Rb2KOCl [Cmcm], (110) surface, 7.9 Å film by HSE12s => conduction band minimum below the vacuum level 0.8 eV
nickel silicide (Ni5Si2) [Cccm], (110)-oriented surface, 10.0 Å thick by DFT (LDA) => N(E) within ~0.2 eV of EF 0.699 states/eV per atom
strontium tin fluoride (SrSnF6) [Fm-3m] by DFT-PBEsol => theoretical maximum bandgap in the neighbourhood of the Fermi energy 5.711 eV, theoretical HOMO-LUMO gap 5.711 eV
YSeO3F [P2_1/m], (010)-oriented surface, 3.5 Å thick by rev-vdW-DF2 => conduction band minimum below the vacuum level 3.0 eV
intermetallic TiNi2Cu [P4/mmm], (110)-oriented surface, 6.4 Å thick by DFT-HSE06 => N(E) within ~0.2 eV of EF 0.363 states/eV per atom
PtPd8Sn2, (001) film, about 12 Å thick (on the ordered crystal's own axes) by HSE12s => work function φ 4.8 eV
intermetallic MgZr3 [Pmmn] by DFT-r2SCAN => N(E) within ~0.4 eV of EF 1.020 states/eV per atom
perovskite sodium uranate(V) by DFT-r2SCAN => maximum atom-resolved spin moment 1.086 μB [expt.: ordered moment = 0.2 μB (for U, roughly, at a low temperature, by neutron diffraction, on a powder)]
Nb6NiAu [Pm-3], neutral Nb vacancy, 32-atom cell by DFT-r2SCAN => N(E) within ~0.4 eV of EF 1.028 states/eV per atom
CsO (cesium peroxide) [Cmce], (110)-oriented surface, 10.6 Å thick by DFT-PBEsol => conduction band minimum below the vacuum level 0.8 eV
titanium niobium vanadium oxide (Ti2NbVO8) [Imm2], (100)-oriented surface, 9.8 Å thick by DFT-r2SCAN => magnetic moment per atom 0.2 Bohr magnetons per atom
In5AlN3As3 [P31m] by DFT-HSE06 => theoretical band gap 0.0 eV